Q: What does DFT (r2SCAN) give for cubic BrCu (No. 225)?
A: The V/N is 19 Å³/atom.
Measurements on BrCu (F-43m) find a volume of 23.09 Å³/atom (diffraction).